PBE gives Cu₁₂Sn₃Sb (copper tin antimonide) [Pmm2] (+1.5% biaxial strain in the (001) plane, other dimensions held) a calculated band gap of 0.0 eV. RPBE gives TiMoAl₄ intermetallic [Amm2] (-1% biaxial strain in the (010) plane) a calculated band gap of 0.0 eV. PET-OMat-S (machine-learned potential) predicts that K₂LiSbCl₆ [Fm-3m] has a volume of 28 Å³ per atom. PBE+D3 predicts that BiSb₃SeTe₅ [Cm] (-4.5% biaxial strain in the (100) plane, other dimensions held) has an energy relative to the unstrained cell of 43.70 meV/atom and a mean in-plane stress, positive in tension of -5.194 GPa. SevenNet-0 (machine-learned potential) predicts that Ti₅Cr₂N₇ (titanium chromium nitride) [C2/m] (C2/m order with 38% unlike pairs) has a shear modulus (Hill average) of 84.12 GPa, a Young's modulus (Hill average) of 225.6 GPa, a Poisson's ratio (Hill average) of 0.341, a longitudinal speed of sound in a polycrystal of 7.915 km/s, a transverse speed of sound in a polycrystal of 3.889 km/s and an elastic Debye temperature of 615.8 K. HSE06@PBE gives Cd6S5Se [P3m1] a calculated band gap of 1.6 eV. As measured, Ni (Fm-3m) has a volume of 10.94 Å³/atom (diffraction). PBEsol gives Ni a volume of 10 Å³ per atom. PBEsol predicts that Lu₄PtAuAg₂ intermetallic [R-3m] has a lattice constant a of 4.883 Å, a lattice constant c of 23.90 Å, a density of 13.20 g/cm³ and a mean distance to the nearest neighbour of 2.954 Å.